crystal & space group & system & observed & functional & remark & incompressibility [GPa] \\
\hline
ZrTeHI & R3m, rhombohedral & - & - & r2SCAN+D3(BJ) & - & 36 \\
Ti-Fe-Co compound Ti$_{2}$FeCo$_{2}$ & Immm, orthorhombic & - & - & SevenNet-l3i5 (machine-learned potential) & - & 133 \\
Ta$_{3}$SiC & Cmcm, orthorhombic & - & - & MACE-MPA-0 (machine-learned potential) & - & 277 \\
Zr-Nb-Mn compound ZrNb$_{2}$Mn & P4/mmm, tetragonal & - & - & vdW-DF2 & - & 142 \\
tantalum phosphide (Ta$_{2}$P) & I4/mcm, tetragonal & - & - & HSE & - & 242 \\
GdCN$_{2}$F & Cmcm, orthorhombic & - & - & SevenNet-0 (machine-learned potential) & - & 86 \\
Sc-Zn-Al-Sn compound ScZnAlSn & Pmmm, orthorhombic & - & - & SevenNet-l3i5 (machine-learned potential) & - & 67 \\
cadmium mercury zinc sulfide (CdHg$_{3}$Zn$_{4}$S$_{8}$) & P3m1, trigonal & - & - & SevenNet-0 (machine-learned potential) & - & 57 \\
Cr-Sn compound Cr$_{3}$Sn & Pm$\bar{3}$n, cubic & fixed Cr$_{3}$Al cell & - & r²SCAN & - & 374 \\
cerium iron germanide (Ce$_{2}$FeGe$_{4}$) & Amm2, orthorhombic & - & - & PET-OMat-S (machine-learned potential) & - & 77 \\
Hf$_{2}$Sn$_{2}$C$_{3}$O & R$\bar{3}$m, rhombohedral & P = 15 GPa & - & GGA-PBEsol & - & 246 \\
Mn-Fe-Pb-Sn compound Mn$_{4}$Fe$_{2}$PbSn & P$\bar{4}$m2, tetragonal & - & - & SevenNet-l3i5 (machine-learned potential) & not the ground state; doubtful: it relaxed to a cell whose proportions differ from the given one's by over 8% & 105 \\
strontium lanthanum ruthenium germanide (SrLaRu$_{2}$Ge$_{2}$) & P4mm, tetragonal & - & - & HSE & - & 51 \\
Nb-Ru-Al compound NbRu$_{5}$Al$_{4}$ & P4/mmm, tetragonal & - & - & GGA-PBEsol & - & 223 \\
Ti$_{4}$PbSiC$_{2}$ & P$\bar{6}$m2, hexagonal & - & - & HSE & - & 159 \\
aluminum tantalum carbide (Al$_{2}$TaC$_{2}$) & C2/m, monoclinic & C2/m-type ordering & - & PET-OMAD-S (machine-learned potential) & - & 173 \\
Nb-Pt compound Nb$_{6}$Pt$_{7}$ & R$\bar{3}$m, rhombohedral & - & - & PET-OMat-S (machine-learned potential) & - & 217 \\
Ta-Co-Al compound TaCo$_{2}$Al$_{5}$ & I4/mmm, tetragonal & P = 6 GPa & - & PET-OMAD-S (machine-learned potential) & - & 167 \\
Zr4SnC2Se & P-6m2 & - & - & GGA-PBEsol & - & 148 \\
Sr2Zr3O8 & C2/m & - & - & SevenNet-0+D3(BJ) (machine-learned potential) & - & 102 \\
rubidium lithium zinc telluride (RbLiZnTe$_{2}$) & I$\bar{4}$m2, tetragonal & fixed KLiZnTe$_{2}$ cell & - & r²SCAN & - & 29 \\
Cd$_{3}$STe$_{2}$ & P3m1, trigonal & - & - & GAM & - & 33 \\
lanthanum copper tin sulfide (La$_{3}$CuSnS$_{7}$) & P6$_{3}$, hexagonal & - & - & r²SCAN & - & 58 \\
copper yttrium manganese selenide (Cu$_{2}$YMnSe$_{4}$) & I$\bar{4}$2m, tetragonal & - & - & MACE-MPA-0 (machine-learned potential) & - & 52 \\
cesium rubidium palladium silicide (CsRbPdSi$_{2}$) & P3m1, trigonal & - & - & r²SCAN & - & 19 \\
rock-salt indium mononitride & - & P = 1 GPa & InN (Fm-3m) at ambient pressure: bulk modulus = 170 GPa & vdW-DF3-opt2 & - & 169 \\
potassium lanthanum hafnium oxide (KLaHf$_{2}$O$_{6}$) & P4/mmm, tetragonal & fixed KLaTi$_{2}$O$_{6}$ cell & - & MACE-MPA-0 (machine-learned potential) & - & 300 \\
SrPbTeO$_{6}$ & P312, trigonal & - & - & GGA-PBEsol & - & 86 \\
Hf-Cr-Zn compound HfCr$_{4}$Zn$_{3}$ & P4/mmm, tetragonal & - & - & GGA-PBEsol & not the ground state & 114 \\
Cu-Pt-Al compound Cu$_{3}$Pt$_{9}$Al$_{4}$ & Amm2, orthorhombic & - & - & SevenNet-l3i5 (machine-learned potential) & - & 199 \\
FeScSrBaO6 & No. 216 & constrained to the BaSrScTiO6 lattice & - & GGA-PBEsol & - & 116 \\
InB$_{3}$N$_{4}$ & Cm, monoclinic & - & - & PET-OMat-S (machine-learned potential) & - & 207 \\